Simulation summary

NiPd2Te2 (space group #72), element: Te by PBEsol, harmonic → PBEsol rms displacement of Te along one axis at 298 K 0.0867 Å
Zn3InO4 (space group I-42m) by DFT-r2SCAN → theoretical bandgap 0.00 eV
Gd3Ga5O12 (space group Ia-3d) by DFT-r2SCAN → minimum optical phonon frequency at q = 0 84 cm^-1
AlMgO4Sc (space group #160) by Boltzmann equation in r²SCAN → off-diagonal share of the lattice thermal conductivity at 300 K from r2SCAN Boltzmann transport 1.47 %, κL anisotropy (max/min) at 300 K from the r²SCAN phonon BTE 1.44, minimum principal component of κph(300 K) from the BTE at the r²SCAN level 18.04 W m-1 K-1, r2SCAN BTE mode-averaged phonon linewidth normalized by frequency at 300 K 1.43 %, r2SCAN direction-averaged lattice thermal conductivity κL at 300 K 23.31 W m-1 K-1; vs measured: AlMgO4Sc (R-3m): thermal conductivity 6.2 W/(m K) (295 K, dc heated bar)
Ti2Nb5Mo4 (space group I4/mmm) by DFT-r2SCAN → formation energy -0.06 eV per atom
LuP2Ru2 (001) (space group #139) by DFT-r2SCAN → E_surf 1.30 J/m²
Rh2O3(II)-type diindium trioxide (100) by DFT-r2SCAN → E_surf 1.28 J/m²
MgCdSe2 (space group P-4m2) by r²SCAN+rVV10 → maximum electromechanical coupling coefficient k_t² 1.2 %, d33,max 5.8 pC/N, maximum longitudinal piezoelectric stress coefficient 0.27 C/m², maximum e31,f 0.26 C/m², maximum piezoelectric voltage constant g33 79.8 mV m/N, maximum energy harvesting figure of merit e31,f²/ε 1.0 GPa
BaSe3 (space group P-421m) by DFT-r2SCAN → formation energy -1.24 eV per atom
BaMn2O4 (space group #57) by r²SCAN+U → bulk modulus 82 GPa
vanadium(IV) oxide(M1) by r²SCAN+U → thermal-conductivity-weighted median phonon mean free path Λ50 at 300 K (Boltzmann transport, r2SCAN with Hubbard U) 4.5 nm, Γ_4ph/Γ_total of heat-carrying phonons at 300 K (r2SCAN+U, BTE) 11.0 %
Cd3Se2S (space group Cmc21) by DFT-HSE06 → theoretical smallest direct band-gap energy Eg,dir 1.75 eV, theoretical band gap in the presence of spin-orbit coupling 1.64 eV
BCuHg2Se4 (space group #82) by DFT-HSE06 → theoretical smallest direct band-gap energy Eg,dir 0.76 eV, ρ 7.30 g/cm3, E_hull (compound itself excluded from the hull) 25 meV per atom
GeInTe3 (space group #148) by DFT-PBEsol → bulk modulus 24 GPa
HfNb5 (space group Cmmm), (131) surface by DFT-r2SCAN → E_surf 2.11 J/m²
Ag2BeSe4Sn (space group #82) by DFT-r2SCAN → shear modulus μ 17 GPa, modulus of elasticity 47 GPa
AsCa5Ni2 (space group #140) by DFT-r2SCAN → atomic volume 25.2 A^3/atom
Au3BaZn2 (space group #63) by DFT-r2SCAN → ρ 10.97 g/cm3, E_hull (compound itself excluded from the hull) -26 meV per atom, atomisation energy per atom 3.12 eV per atom, total DOS at the Fermi energy 0.36 per eV per atom
diiridium trisulfide (Ir2S3) (space group #60) by r²SCAN+rVV10 → net magnetization 0.00 μ_B/atom
CaCrF6 (space group #148) by r²SCAN+U → shear modulus μ 16 GPa, modulus of elasticity 33 GPa
Ga2Si2O7 (space group P21/c) by harmonic phonons in HSE06 (as a correction to r²SCAN's) → mean phonon wavenumber at the HSE06 level 488 cm^-1, HSE06 zero-point energy 90.7 meV per atom, lowest phonon frequency at cell-doubling wavevectors (HSE06, negative if imaginary) 68 cm^-1, maximum phonon frequency (HSE06) 1234 cm^-1, HSE06-calculated single-axis √⟨u²⟩ of O at T = 0 K 0.0548 Å, HSE06-calculated mean force constant of the oxygen sublattice 348 N/m
AlSbTeZn (space group #25) by DFT-HSE06 → atomic volume 29.3 A^3/atom
AsSb3Sn2Zn2 (space group #5) by DFT-HSE06 → theoretical bandgap 0.46 eV
BaO12Sr3Zr4 (space group #107) by r²SCANh → net magnetization 0.00 μ_B/atom